First-principles data

With DFT (r2SCAN), we obtain for tetragonal Ca2OPo (#129) a calculated band gap of 2.15 eV. With N12, we obtain for monoclinic Cd2Hg3STe4 (#8) (remark: without LO-TO splitting) an ω_max(Γ) of 249 cm⁻¹. Calculations on cubic iron disilicide (#225) with PBEsol+SOC yield an average DOS within approximately ±0.2 eV of the Fermi level of 0.864 states/eV per atom. With PET-MAD-S 1.6 (machine-learned potential), we obtain for hexagonal AlCTaZr (#186) a stiffness matrix element C44 of 126.6 GPa, a polycrystalline Poisson's ratio ν (Hill average) of 0.194, a speed of sound (longitudinal, polycrystalline) of 5.764 km/s, a transverse elastic wave velocity in the polycrystal of 3.550 km/s and a Debye temperature (elastic) of 466.1 K. Calculations on hexagonal BaO3Pd (#186) (ε_[11-20] = -1.2%, uniaxial) with DFT (PBEsol) yield a V/N of 14.7 Å^3/atom. Calculations on orthorhombic SeSn3SrTe3 (#38) with MS-PBEl yield a formation energy of -0.64 eV per atom. With DFT (r2SCAN), we obtain for orthorhombic Ge2La2TiZr (#71) a V/N of 24.4 Å^3/atom. With PET-OMat-S+D3(BJ) (machine-learned potential), we obtain for monoclinic Ca3GeO8Sr3 (#12) (under biaxial strain of +3% in the (001) plane) a V/N of 16.1 Å^3/atom. With DFT (PBEsol), we obtain for cubic AlCa6O2Pb (#225) a V/N of 22.0 Å^3/atom. With DFT (PBEsol), we obtain for monoclinic ordered Lu2Te1.5S1.5 (#6) a harmonic average of the effective mass of holes over crystal directions of 0.297 m_e, a VRH shear modulus G of 21.53 GPa, a Hill Young's modulus E_H of 54.41 GPa, a highest Gamma-point phonon wavenumber of the calculated cell of 296.4 cm⁻¹, a polycrystalline Poisson's ratio ν (Hill average) of 0.264 and a speed of sound (longitudinal, polycrystalline) of 3.083 km/s. With r2SCAN0, we obtain for ErOF (R-3m) a magnetic moment per atom of 1.00 Bohr magnetons per atom. With DFT (r2SCAN), we obtain for tetragonal Ag2AuZn (#119) (in the unit cell of AuCu2Zn) an average DOS within approximately ±0.2 eV of the Fermi level of 0.240 states/eV per atom, a mean magnitude of the group velocity on the Fermi surface of 13.49 10⁵ m/s, a free-carrier plasma energy averaged over all directions of 9.449 eV, a basal-plane Drude plasma energy ħω_p of 9.098 eV, a c-axis Drude plasma frequency of 10.11 eV and an orientation-averaged ρλ product of 7.789 10⁻¹⁶ Ω m². Calculations on orthorhombic AlCu2GaO4 (#51) with hybrid DFT (HSE06) yield a calculated minimum direct band gap of 3.049 eV. Calculations on tetragonal GeLi2Te4Zn (#121) with PET-MAD-S 1.6 (machine-learned potential) yield a lowest zone-center optical phonon frequency (negative if imaginary) of 59.09 cm⁻¹. Calculations on cubic AlCa2O6Ta (#225) (in the unit cell of Sr2AlTaO6) with DD-RSH-CAM yield a calculated band gap of 6.33 eV. With DFT (PBEsol), we obtain for rutile SnO2 (P42/mnm) (-1% biaxial strain in the (100) plane) a V/N of 12.1 Å^3/atom. In experiments on unstrained SnO2 (P42/mnm), the volume is 11.91 Å³/atom (diffraction). With DFT (r2SCAN), we obtain for tetragonal Au2GeMgO4 (#82) a formation energy of -1.13 eV per atom. With HISS, we obtain for rhombohedral Co2Ni2Ru (#166) (under biaxial strain of +0.8% in the (0001) plane) (remark: doubtful) a V/N of 12.9 Å^3/atom. Calculations on monoclinic ordered Al1.75In0.25O3 (#6) with DFT (r2SCAN) yield an average electron effective mass of 0.43 m_e. Calculations on tetragonal AgCdCuSnTe4 (#82) with DFT (r2SCAN) yield a formation energy of -0.27 eV per atom. With BEEF-vdW, we obtain for orthorhombic Cd5MgS4Se2 (#25) a V/N of 27.3 Å^3/atom. Calculations on monoclinic AgAu4In (#12) (ε_[001] = +0.8%, uniaxial) with hybrid DFT (HSE06) yield a V/N of 18.2 Å^3/atom. Calculations on MgHgZn2S4 (R3m) (-1.2% biaxial strain in the (0001) plane) with DFT (r2SCAN) yield a V/N of 21.5 Å^3/atom. Calculations on orthorhombic CuPt2Y2 (#71) with PET-OMat-S (machine-learned potential) yield a formation energy of -0.97 eV per atom. Calculations on orthorhombic RuTi3 (#71) with vdW-DF2 yield an average DOS within approximately ±0.2 eV of the Fermi level of 1.238 states/eV per atom and a mean magnitude of the group velocity on the Fermi surface of 2.499 10⁵ m/s. With DFT (r2SCAN), we obtain for triclinic AsGaS3Se (#1) a lattice parameter a of 5.684 Å, a lattice constant b of 5.796 Å, a lattice constant c of 6.079 Å, a crystal density of 3.507 g/cc, a mean NN distance of 2.228 Å and an average distance d_avg from As to the 4 nearest atoms of 2.223 Å. Calculations on LuScInF7 (Amm2) with HSE06+BSE (remark: doubtful) yield a binding energy E_b of the lowest-energy direct exciton of 1.253 eV, an optical gap (lowest bright exciton) of 4.282 eV and a n_BSE(589 nm) of 1.852. With DFT (PBEsol), we obtain for tetragonal C3GePb4 (#121) a V/N of 21.2 Å^3/atom. Calculations on rhombohedral Ba4BrHN2 (#166) (under biaxial strain of +1.5% in the (0001) plane) with DFT (r2SCAN) yield a lattice parameter a of 4.137 Å, a lattice constant c of 43.97 Å, a crystal density of 5.031 g/cc, a mean NN distance of 2.914 Å, a minimum distance from Br to its nearest neighbors of 3.454 Å and a longest Br bond length in the first coordination shell of 3.454 Å. With DFT-LDA, we obtain for MgSnF6 (Fm-3m) a calculated band gap of 5.26 eV. Calculations on tetragonal AgCaGeSi2 (#107) with DFT (PBEsol) (remark: without LO-TO splitting) yield an ω_max(Γ) of 293 cm⁻¹. Calculations on LaAgCdP2 (P3m1) with hybrid DFT (HSE06) yield an average electron effective mass of 0.39 m_e.